Nb2SnC MAX phase by r2SCAN+D3 => formation energy per atom -0.51 eV/atom
cotunnite (PbCl2) (Pnma) by optB86b-vdW => formation energy per atom -1.37 eV/atom [experiment: formation enthalpy = -359.1 kJ/mol (C23, 298 K)]
NaTl-type LiIn by DFT-HSE06 => formation energy per atom -0.33 eV/atom
hexagonal Y5Pb3 (P6_3/mcm) by r2SCAN+D4 => formation energy per atom -0.75 eV/atom [experiment: formation enthalpy = -519 kJ/mol (give or take 0.037, by direct synthesis calorimetry)]